Formula & Symmetry & Method & Result & measured \\
\hline
Cs$_3$CoF$_6$ & I4/m, No. 87 & r2SCAN+U & volume magnetization μ$_{0M}$ 0.00 T; magnetic energy difference ΔE = E$_{other}$ − E$_{FM}$ (lowest-energy other order) -1 meV per magnetic atom & - \\
MgZn$_3$O$_4$ & Cm, No. 8 & DFT-r2SCAN & density 5.00 g/cm^3; energy above the convex hull of competing phases 25 meV atom⁻¹; cohesive energy (E$_{coh}$) 4.13 eV/atom & - \\
CrSeI & Pmmn, No. 59 & DFT-r2SCAN & ΔE$_f$ -0.8 eV/atom & - \\
Li$_2$SrSiS$_4$ & I$\bar{4}$2m, No. 121 & DFT-r2SCAN & electronic dielectric permittivity ε$_{el}$ (r2SCAN meta-GGA) 4.37 & - \\
KAgCl$_3$ & C2/m, No. 12 & r2SCAN+rVV10 & calculated E$_{gap}$ 0.0 eV & - \\
LiSr$_2$AlO$_4$ & P2$_1$/m, No. 11 & DFT-PBE & ΔE$_f$ -2.7 eV/atom & - \\
Mn6P2Se3 & R3m & DFT-r2SCAN & volume 18 A^3/atom & - \\
CsHgI3 & Pnma & r2SCAN+rVV10 & ΔE$_f$ -0.9 eV/atom & - \\
Mg$_3$SbBr$_3$ & Pm$\bar{3}$m, No. 221 & DFT-HSE06 & calculated minimum direct band gap 1.82 eV & - \\
SrGd$_2$Mg$_2$ & I4/mmm, No. 139 & DFT-PBE & density 4.63 g/cm^3; energy above the convex hull of competing phases 43 meV atom⁻¹; cohesive energy (E$_{coh}$) 2.43 eV/atom; DOS at the Fermi level 1.16 per eV per atom & - \\
Ca3ZnCoO6 & R-3c & r2SCAN+U & maximum on-site magnetic moment 0.96 μ_B; volume magnetization μ$_{0M}$ 0.00 T; magnetic energy difference ΔE = E$_{other}$ − E$_{FM}$ (lowest-energy other order) -1 meV per magnetic atom & - \\
CePt$_2$B$_2$C & I4/mmm, No. 139 & DFT-r2SCAN & maximum on-site magnetic moment 0.82 μ_B; volume magnetization μ$_{0M}$ 0.00 T; modulus of the electron spin polarization P(E$_F$) 0.0 %; magnetic energy difference ΔE = E$_{other}$ − E$_{FM}$ (lowest-energy other order) -7 meV per magnetic atom & - \\
CsFeO$_2$ & Pna2$_1$, No. 33 & r2SCAN+U+rVV10 & density 4.95 g/cm^3 & - \\
Pr3Ni3Bi4 & I-43d & DFT-r2SCAN & bulk modulus B$_0$ 74 GPa & - \\
1T-Li$_2$MnO$_2$ & - & DFT-PBE & maximum on-site magnetic moment 4.11 μ_B; volume magnetization μ$_{0M}$ 0.00 T; magnetic energy difference ΔE = E$_{other}$ − E$_{FM}$ (lowest-energy other order) -66 meV per magnetic atom & - \\
KCu$_2$VSe$_4$ & Ama2, No. 40 & r2SCAN+rVV10 & volume 24 A^3/atom & volume = 24.37 Å³/atom (293 K, diffraction) \\